Crystal, Symmetry, System, Method, Volume per atom [Å³/atom], measured
A15 Cr₃Si, -, (111) in-plane biaxial strain of -1%, HSE06, 11, unstrained Cr3Si (Pm-3n): volume = 11.81 Å³/atom (diffraction)
BaO2, Cmcm, -, r²SCAN0, 20, BaO2 (I4/mmm): volume = 16.52 Å³/atom (diffraction)
trigonal Nb₆CN₂, P312, -, r²SCAN+SOC, 14, -
orthorhombic V₂CuRuNi₂Ga₂, C222, -, PBEsol, 12, -
tetragonal Ti₂IrSi₂, P4/mbm, -, MS-B86bl, 15, -
hexagonal BaMgOS, P6₃mc, -, PBEsol+D3(BJ), 22, -
CMo2, P-3m1, -1.5% biaxial strain in the (10-10) plane, PBEsol, 12, -
tetragonal ordered ZnS₀.₆Te₀.₄, I4̄m2, -, LDA, 22, -